DFT results

[HSE06] tetragonal Ir2Rh (I4/mmm, no. 139), on the lattice of RhCu2: calculated electronic band gap = 0.00 eV
[HISS] Cd4Hg2S3Te3 (Cm): calculated electronic band gap = 0.94 eV
[HSE06] tetragonal CdK2SiSe4 (I-42m, no. 121), on the lattice of Ag2CdSiSe4: calculated electronic band gap = 2.24 eV
[HSE06] B2 AlIr, -1.5% uniaxial strain along [001]: calculated electronic band gap = 0.00 eV
[r2SCAN+D3(BJ)-ATM] trigonal BeCdSSe (P3m1, no. 156): calculated electronic band gap = 1.35 eV
[HSE06] rhombohedral LuCuS2 (R-3m, no. 166): calculated electronic band gap = 2.22 eV
[HSE06] monoclinic InBiS3 (P2_1/m, no. 11): calculated electronic band gap = 1.99 eV [experiment: InBiS3 (Pnma): band gap = 1.3 eV (film, 500 nm, optical absorption)]
[PBEsol] tetragonal GaBN2 (P-4m2, no. 115): calculated electronic band gap = 3.01 eV
[DD-r2SCANH] FrGe2F5 (I4/mmm): calculated electronic band gap = 5.17 eV
[r2SCANh] 2H-WSe2: calculated electronic band gap = 1.56 eV [experiment: band gap = 1.2 eV (layer-type)]
[HSE06] cubic SnNb3 (Pm-3n, no. 223), on the lattice of Mo3Sn: calculated electronic band gap = 0.00 eV [experiment: unstrained SnNb3 (A15, Pm-3n): band gap = 0 eV (a metal, no gap)]
[HSE06+D3] ZrSe2Br2 (C2/m), -2.4% biaxial strain in the (001) plane: calculated electronic band gap = 2.10 eV
[LDA] tetragonal ZnInY4 (P4/mmm, no. 123), on the lattice of Y4AuZn: calculated electronic band gap = 0.00 eV
[HISS] AlB4N4P (R3m), +3.6% shear strain between [11-20] and [1-100] (remark: doubtful): calculated electronic band gap = 0.61 eV
[evGW0@r2SCAN] tetragonal Ga2AgKS4 (I-42m, no. 121): calculated electronic band gap = 2.57 eV
[BLYP] tetragonal CrTi4 (I4/m, no. 87), +3% biaxial strain in the (001) plane: calculated electronic band gap = 0.00 eV
[DD-RSH-CAM] orthorhombic MgLi2BrCl3 (Amm2, no. 38): calculated electronic band gap = 8.08 eV
[r2SCAN0+SOC] tetragonal SnHfSi2O8 (I-4m2, no. 119): calculated electronic band gap = 6.28 eV
[mBEEF] tetragonal ordered Hf0.75Zr0.25N (P4/mmm, no. 123): calculated electronic band gap = 0.00 eV
[r2SCAN] cubic CoGe2 (Fm-3m, no. 225): calculated electronic band gap = 0.00 eV [experiment: CoGe2 (phase not stated): band gap = 0 eV (metallic, no gap)]
[HSE06] Tl2ZrCl4Br2 (C2/m): calculated electronic band gap = 4.05 eV
[HSE06] zircon-type VBiO4, +1.6% biaxial strain in the (001) plane, other dimensions held: calculated electronic band gap = 3.94 eV
[r2SCAN+rVV10] 2H-WS2, +0.75% uniaxial strain along [11-20]: calculated electronic band gap = 1.13 eV [experiment: unstrained WS2 (2H, P63/mmc): band gap = 1.35 eV]
[TASK] Ag2HgGeS2TeSe (P1), on the lattice of Ag2HgSnS2TeSe: calculated electronic band gap = 0.53 eV
[SCAN] cubic Cu3SbS4 (P-43m, no. 215), on the lattice of Cu3AsS4: calculated electronic band gap = 0.00 eV [experiment: unstrained Cu3SbS4 (famatinite, I-42m): band gap = 0.74 eV (298 K)]
[B1WC] rhombohedral TlGdS2 (R-3m, no. 166): calculated electronic band gap = 1.99 eV
[r2SCAN] rhombohedral ordered Mg0.5Hg0.5O (R-3m, no. 166), +1% uniaxial strain along [1-100]: calculated electronic band gap = 2.27 eV
[HISS] MnRh2Al3 (P4/mmm), -1.5% biaxial strain in the (001) plane: calculated electronic band gap = 0.00 eV
[HSEsol] trigonal Pd2TaP2 (P-3m1, no. 164), on the lattice of ZrPd2P2: calculated electronic band gap = 0.00 eV
[HSE06] tetragonal CuSc3Mg2 (P4/mmm, no. 123): calculated electronic band gap = 0.00 eV
[OFR2] hexagonal In2ZnIr (P6_3/mmc, no. 194): calculated electronic band gap = 0.00 eV
[HSE06] rhombohedral ordered CdSe0.75Te0.25 (R-3m, no. 166): calculated electronic band gap = 0.00 eV